Simulation summary

## wurtzite AlP(10$\bar{1}$0) surface, 10.0 Å film
PBEsol results
E$_{surf}$: 0.87 J m⁻²

## cubic diamond (C)
rev-vdW-DF2 results
calculated direct gap E$_{g}$,dir: 5.619 eV
experimental value: smallest direct gap = 7.3 eV (diamond, Γ25'v to Γ15c)

## Au$_{3}$Na$_{2}$(100) surface (Immm, orthorhombic), 4.8 Å film
PBE results
E$_{surf}$: 0.61 J m⁻²

## AlGa$_{3}$In$_{2}$Sb$_{3}$As$_{3}$ (Cm, monoclinic)
r2SCAN results
volume: 27.6 Å³ per atom

## InZn$_{2}$LaAs (P4/nmm, tetragonal)
MACE-MPA-0 (machine-learned potential) results
remark: without LO-TO splitting
ω$_{max}$(Γ): 189 1/cm

## In$_{2}$CO (R3m, rhombohedral), neutral In monovacancy (next to 1 C and 3 O), 28-atom cell
PBE results
mean density of states in a window of roughly ±0.4 eV centred on E$_{F}$: 0.252 states/eV per atom

## AlGa$_{2}$InP$_{4}$ (R3m, rhombohedral), neutral P monovacancy (site 2 of 8), 48-atom cell
PBEsol results
average nearest-neighbor outward relaxation at the defect site: -0.209 angstrom
largest displacement magnitude among host-lattice atoms: 0.390 angstrom

## PbAgLi$_{2}$, (110) thin film, about 9 Å thick, with Sb for the outermost Pb
LDA results
remark: doubtful
work function φ: 4.13 eV

## Ni$_{2}$IrCoSi$_{4}$ (P2$_{1}$/m, monoclinic)
PET-OMat-S (machine-learned potential) results
Debye temperature derived from elastic moduli: 434.7 K

## TiZrCl$_{8}$ (P2, monoclinic)
PBE+D3(BJ) results
remark: doubtful
hole effective mass (harmonic mean over directions): 2.002 m₀

## Ag (Fm-3m)
optB88-vdW results
Voigt-Reuss-Hill Poisson ratio ν$_{VRH}$: 0.364
longitudinal wave speed c$_{L}$ in a polycrystal: 3.584 km s⁻¹
polycrystalline transverse sound velocity: 1.656 km s⁻¹
Debye temperature derived from elastic moduli: 211.9 K
experimental value: Poisson's ratio = 0.38 (bulk), longitudinal speed of sound = 3.6 km/s (isotropic), transverse speed of sound = 1690 m/s (fcc), Debye temperature = 215 K (fcc, 298 K)

## MoW$_{3}$O$_{12}$ (P4mm, tetragonal)
PBE results
volume: 14.4 Å³ per atom

## chalcopyrite NaPN2 (I-42d), (110) surface, 7.0 Å film
r2SCAN results
ionisation energy: 5.43 eV

## MoWSe$_{2}$Te$_{2}$ (P3m1, trigonal), vanadium at the W position, 1 in 4
r2SCAN+D3(BJ) results
ΔE$_{sub}$: -0.59 eV

## TiVO$_{4}$ (Cmmm, orthorhombic)
PBEsol results
a-axis lattice constant: 6.440 angstrom
b: 6.501 angstrom
cell length c: 2.875 angstrom
crystal density: 4.492 g cm⁻³
average nearest-neighbor distance: 1.919 angstrom
minimum interatomic distance: 1.909 angstrom

## Au(001) surface, 16.3 Å film
PBE results
mean density of states in a window of roughly ±0.2 eV centred on E$_{F}$: 0.229 states/eV per atom

## Al$_{2}$BaSi$_{2}$(010) surface (Pnma, orthorhombic), 4.3 Å film
PBE results
calculated direct gap E$_{g}$,dir: 0.478 eV

## SnPbI$_{4}$ (P2/m, monoclinic)
PBE+D3(BJ) results
remark: without LO-TO splitting
ω$_{max}$(Γ): 129 1/cm

## GaIn$_{3}$Te$_{4}$ (Pm, monoclinic), 2D sheet, 3 layers
r2SCAN+rVV10 results
remark: doubtful
ionisation energy: 5.20 eV

## orthorhombic In4AlGaP4As2 (C222, orthorhombic)
PBE results
ΔE$_{f}$: -0.31 eV atom⁻¹

## MoW$_{2}$(010) surface (Cmmm, orthorhombic), 9.5 Å film
PBE results
work function φ: 4.03 eV

## ZrHfC$_{2}$(110) surface (P4/mmm, tetragonal), 11.5 Å film
LDA results
work function φ: 4.41 eV

## Pd$_{2}$LaSb$_{2}$(100) surface (P4/nmm, tetragonal), 7.1 Å film
PBE results
E$_{surf}$: 0.76 J m⁻²

## TiHfPb$_{2}$O$_{6}$ (P4mm, tetragonal), neutral O monovacancy (next to 1 Hf), 30-atom cell
r2SCAN+rVV10 results
calculated largest energy gap near the Fermi level: 1.273 eV
calculated ε(lowest unoccupied) − ε(highest occupied): 1.139 eV

## Al$_{5}$P$_{3}$Sb$_{2}$(11$\bar{2}$0) surface (R3m, rhombohedral), 8.2 Å film
PET-MAD-S 1.6 (machine-learned potential) results
E$_{surf}$: 0.68 J m⁻²

## CrTiC$_{2}$(10$\bar{1}$0) surface (R$\bar{3}$m, rhombohedral), 3.4 Å film
PBEsol results
remark: doubtful
mean density of states in a window of roughly ±0.2 eV centred on E$_{F}$: 0.844 states/eV per atom

## Al$_{2}$GaP$_{2}$As(100) surface (Imm2, orthorhombic), 11.7 Å film
PBEsol results
average nearest-neighbor distance: 2.359 angstrom
distance between the top and bottom atomic planes of the slab: 10.40 angstrom
minimum interatomic distance: 2.320 angstrom

## Sc$_{2}$LuN$_{3}$(010) surface (Immm, orthorhombic), 4.6 Å film
LAK results
remark: doubtful: it includes the strain energy of another functional's geometry
E$_{surf}$: 1.23 J m⁻²

## ZnCdSSe (Pmc2$_{1}$, orthorhombic)
PBEsol+D3(BJ) results
calculated direct gap E$_{g}$,dir: 0.882 eV
experimental value: Cd0.5Zn0.5S0.5Se0.5 (wurtzite, P63mc): band gap = 2.45 eV (film, 300 K, optical transmission)

## HfSeTe (P3m1)
PBE+D3(BJ) results
volume: 26.6 Å³ per atom

## C15 HfW2 (Fd-3m), Zr substituting for Hf, 1 in 8
PBEsol results
mean density of states in a window of roughly ±0.4 eV centred on E$_{F}$: 0.452 states/eV per atom

## AlLiS$_{2}$(11$\bar{2}$0) surface (R3m, rhombohedral), 7.6 Å film
PBE+D4 results
ionisation energy: 6.10 eV